DFT results

PET-OMat-S (machine-learned potential) run on Cr3CoPdNi (P4mm, #99) (remark: without LO-TO splitting) finished: maximum zone-center phonon frequency (no LO-TO splitting) = 225 1/cm
r2SCAN meta-GGA run on ZnTe (P6422, #181) (remark: without LO-TO splitting) finished: maximum zone-center phonon frequency (no LO-TO splitting) = 190 1/cm [observed: ZnTe (zinc blende, F-43m): highest zone-centre phonon 177 cm⁻¹ (single crystal, 300 K, off-resonance Raman)]
GGA-PBEsol run on WSi2O6 (C222) (remark: without LO-TO splitting) finished: maximum zone-center phonon frequency (no LO-TO splitting) = 1132 1/cm
GGA-PBEsol run on MoTe2 (Pnnm, #58) (remark: without LO-TO splitting) finished: maximum zone-center phonon frequency (no LO-TO splitting) = 234 1/cm [observed: MoTe2 (P63/mmc): highest zone-centre phonon 290 cm⁻¹ (micro-Raman)]
SevenNet-l3i5 (machine-learned potential) run on KB12Si (P4/mmm, #123) (remark: without LO-TO splitting) finished: maximum zone-center phonon frequency (no LO-TO splitting) = 1290 1/cm
PET-MAD-S 1.6 (machine-learned potential) run on Nb2CSi (R-3m, #166) (remark: without LO-TO splitting) finished: maximum zone-center phonon frequency (no LO-TO splitting) = 615 1/cm
PET-OMat-S (machine-learned potential) run on AlGa4P3As2 (R3m, #160) (remark: without LO-TO splitting) finished: maximum zone-center phonon frequency (no LO-TO splitting) = 409 1/cm
SCAN run on BeS (F-43m, #216), in the BeSe lattice (remark: without LO-TO splitting) finished: maximum zone-center phonon frequency (no LO-TO splitting) = 443 1/cm
PET-OMat-S+D3(BJ) (machine-learned potential) run on InGaP2 (P3m1, #156), biaxially strained by +1.5% in the (0001) plane (remark: without LO-TO splitting) finished: maximum zone-center phonon frequency (no LO-TO splitting) = 361 1/cm [observed: unstrained InGaP2 (alloy, F-43m): highest zone-centre phonon 372 cm⁻¹ (infrared transmission)]
PET-OMat-S (machine-learned potential) run on Ta2Hf3Si (P63/mmc, #194) (remark: without LO-TO splitting) finished: maximum zone-center phonon frequency (no LO-TO splitting) = 450 1/cm
PET-MAD-S 1.6 (machine-learned potential) run on Pt4Sn3Si3 (P-6m2) (remark: without LO-TO splitting) finished: maximum zone-center phonon frequency (no LO-TO splitting) = 258 1/cm
PET-OMAD-S (machine-learned potential) run on SnO2 (P42/nmc, #137), in the ZrO2 lattice (remark: without LO-TO splitting) finished: maximum zone-center phonon frequency (no LO-TO splitting) = 697 1/cm [observed: unstrained SnO2 (rutile, P42/mnm): highest zone-centre phonon 782 cm⁻¹ (single crystal, B2g)]